We ran r²SCAN on orthorhombic MnPd$_5$ (No. 65) and found that its density of states within about 0.2 eV of the Fermi level is 0.746 states/eV per atom, its spin polarisation near the Fermi level is -25.09 % and its largest spin moment on one atom is 4.264 μB.

When trigonal WMo$_2$Se$_2$Te$_4$ (No. 156) (+2% biaxial strain in the (0001) plane) is calculated with rVV10, the energy relative to the unstrained cell is 9.330 meV/atom and the mean in-plane stress, positive in tension is 2.855 GPa.

We ran PBEsol on tetragonal Pb$_6$MgSe$_7$ (No. 139) (remark: without LO-TO splitting) and found that its highest zone-center phonon is 247 cm-1.

We ran PBEsol on GaSbSSe3 (P1) (remark: doubtful) and found that its mean electronic relative permittivity is 9.647 and its long-wavelength refractive index (mean over directions) is 3.106.

When monoclinic SrAl$_4$O$_7$ (No. 15) (+2% biaxial strain in the (001) plane) is calculated with rigid-ion Morse (force field), the energy relative to the unstrained cell is 6.299 meV/atom and the mean in-plane stress, positive in tension is 3.889 GPa.

When PtPd2 (Cmcm) (-1.5% uniaxial strain along [001]) is calculated with r²SCAN, the volume is 15 Å³/atom.

We ran r²SCAN on orthorhombic MgGeN$_2$ and found that its lattice constant a is 5.497 Å, its lattice constant b is 6.606 Å, its lattice constant c is 5.171 Å, its density is 4.419 g/cm³ and its mean distance to the nearest neighbour is 1.910 Å. In experiments on it, a = 5.502, b = 6.625, c = 5.184 Å (293 K, powder XRD, on the paper's own axes) and the density is 4.41 g/cm³ (X-ray density, X-ray powder diffraction).

We ran PBEsol on orthorhombic BaAg$_2$HfS$_4$ (No. 23) (remark: doubtful) and found that its static dielectric constant is 14.